Simulation summary

formula, space group, case, method, remark, result, measured
Ba₂Si₃Ge, "Imm2, #44", +3% uniaxial strain along [010], optB88-vdW, -, atomic volume 27.5 Å3/atom, -
BaSrTi₂O₆, "Fm-3m, #225", -2.4% biaxial strain in the (001) plane, GGA-PBE, -, effective mass of electrons 0.56 m₀, -
In4NPSb2, R3m, at 1 GPa, GGA-PBEsol, -, atomic volume 26.5 Å3/atom, -
Al2PAs, R3m, at 1 GPa, HSE06, -, computed electronic band gap 2.09 eV, -
PbBr₂, -, freestanding sheet, r²SCAN, without LO-TO splitting, top zone-centre optical mode 145 1/cm, -
Ga₃Al₂As₂Sb₃, "Imm2, #44", +3.6% shear strain between [001] and [010], GGA-PBEsol, -, energy difference ΔE with respect to the unstrained lattice 4.521 meV per atom; shear stress 1.524 GPa, -
AgTaO₃, "R-3c, #167", -0.75% uniaxial strain along [0001], LDA, -, "hole conductivity effective mass (directional harmonic mean) 1.827 m₀; energy difference ΔE with respect to the unstrained lattice 0.362 meV per atom; uniaxial stress (+ tensile, − compressive) -1.303 GPa", -
Al₄P₃As, "R3m, #160", -1% uniaxial strain along [11-20], GGA-PBEsol, -, cell parameter along the c axis 76.66 angstrom; mass per unit volume 2.732 g/cm³; average nearest-neighbor distance 2.376 angstrom; shortest Al–neighbor distance in the first coordination shell 2.368 angstrom; longest Al bond length in the first coordination shell 2.453 angstrom; mean ε_trans 0.260 %, -
Ge₁₅Si, "P3m1, #156", +2.4% biaxial strain in the (0001) plane, GFN1-xTB (tight binding), -, atomic volume 25.0 Å3/atom, -
WSSe, "P3m1, #156", "+2.4% biaxial strain in the (0001) plane, other dimensions held", HSE06@PBE, -, computed electronic band gap 0.85 eV, "WSSe (P3m1): optical gap 1.84 eV (film, 1 layer, photoluminescence band centre)"
ScInN₂, "R-3m, #166", +1.5% uniaxial strain along [0001], GGA-PBE, -, "energy difference ΔE with respect to the unstrained lattice 2.575 meV per atom; uniaxial stress (+ tensile, − compressive) 4.585 GPa", -
Co₃NiSi₈, "Cmmm, #65", +0.8% biaxial strain in the (001) plane, GGA-PBEsol, -, atomic volume 12.7 Å3/atom, -
SiO₂, "C2, #5", -2% biaxial strain in the (001) plane, GGA-PBE, -, longest O bond length in the first coordination shell 1.647 angstrom; strain perpendicular to the (001) plane 1.489 %, -
Na₄BrCl₃, "Pm-3m, #221", +4.5% biaxial strain in the (001) plane, revPBE+D3(BJ), -, energy difference ΔE with respect to the unstrained lattice 17.21 meV per atom; half-trace of the in-plane stress tensor (compression negative) 2.358 GPa, -
Fe₃TeO₆, "R-3, #148", on the lattice of Mn3TeO6, GGA-PBEsol, "doubtful: the cells may be in different spin or electronic states, so their differences needn't come from the stated change", average nearest-neighbor distance 1.992 angstrom; mean distance d_avg of the 6 nearest atoms from the Fe site 2.161 angstrom, -
CoCu, Cmmm, -, PET-OMat-S (machine-learned potential), -, lowest zone-center optical phonon frequency (negative if imaginary) -70.88 1/cm, -